DFT results

Experiment gives CeO2 (Fm-3m) a zone-centre LO phonon of 597 cm⁻¹ (fluorite). We ran GGA-PBEsol on ceria (CeO$_2$) [Fm$\bar{3}$m] and found that its maximum phonon frequency at Γ with the non-analytical term correction is 531 cm^-1 and its LO phonon frequency at Γ is 531 cm^-1.
When Ba3ZnSb2O9 (P63/mmc) is measured, a = 5.854, c = 14.45 Å (diffraction). We ran r²SCAN+D4 on hexagonal Ba$_3$ZnSb$_2$O$_9$ [P6$_3$/mmc] and found that its a is 5.848 Å and its c is 14.456 Å.
Experiment gives Cu2GeS3 (Cc) a = 6.44, b = 11.32, c = 6.43 Å (on the paper's own axes). We ran HSE on monoclinic Cu2GeS3 [Cc] and found that its a is 6.461 Å, its b is 11.328 Å, its c is 6.449 Å and its β is 108.50 deg.
We ran LAK on monoclinic NaVSi$_2$O$_6$ [C2/c] and found that its local spin moment on V is 1.52 Bohr magnetons.
In experiments on Y2Ti2O7 (Fd-3m), the C11 is 329.5 GPa (single crystal, resonant ultrasound spectroscopy). We ran rVV10 on pyrochlore Y$_2$Ti$_2$O$_7$ and found that its isotropic shear modulus is 101 GPa, its polycrystalline Young's modulus E is 256 GPa, its ν$_{iso}$ is 0.272, its elastic stiffness c11 is 332 GPa, its elastic stiffness c12 is 114 GPa and its elastic stiffness c13 is 114 GPa.
Measurements on DyAs (Fm-3m) find a = 5.78 Å (NaCl type). When DyAs [Fm-3m] is calculated with r²SCAN, the a is 5.802 Å.
In the lab, KMo3O9 (C2/m) shows a volume of 13.59 Å³/atom (diffraction). We ran r²SCAN on potassium red bronze (KMo$_3$O$_9$) and found that its average volume per atom is 13.8 A^3/atom.
We ran DFT-LDA on tetragonal CsPb$_2$Br$_5$ [I4/mcm] and found that its elastic stiffness c33 is 22.1 GPa, its elastic stiffness c44 is 11.8 GPa and its elastic stiffness c66 is 20.0 GPa.
In experiments on NaI (Fm-3m), the electronic permittivity is 2.91 (NaCl type). When rock-salt NaI (structure from r2SCAN with the rVV10 vdW correction) is calculated with r²SCAN with spin-orbit coupling, by independent particles and with the shift to HSE06's gap, the electronic dielectric constant is 3.42.
In the lab, TiFe (Pm-3m) shows a volume of 13.18 Å³/atom (diffraction). When TiFe [Pm-3m] is calculated with r²SCAN, the average volume per atom is 12.7 A^3/atom.
When K2FeGe3Se8 [P21] is calculated with r²SCAN+D3 (remark: D3 may have made this false), the local spin moment on Fe is 3.31 Bohr magnetons.
In experiments on ZrO2 (P21/c), the bulk modulus is 210 GPa (ZrO2 type, 7-coordinated). When monoclinic ZrO$_2$ is calculated with revTPSS, Reuss's bound, as under hydrostatic pressure, the incompressibility is 142 GPa.
When Pb3Bi(PO4)3 [Cc] is calculated with r²SCAN, the calculated band gap is 4.29 eV.
We ran r²SCANh on Heusler Cu$_2$NiSn and found that its magnetic moment per atom is 0.08 Bohr magnetons per atom.
When alpha-CuN$_3$ is calculated with B3LYP (remark: of the electrons alone, at long wavelengths), the refractive index is 1.60 and the birefringence is 0.707.
Experiment gives Th3Si2 (P4/mbm) a formation enthalpy of -279.6 kJ/mol, or -0.5796 eV/atom (298 K). When tetragonal Th$_3$Si$_2$ [P4/mbm] is calculated with B3LYP, the formation energy per atom is -0.64 eV atom⁻¹.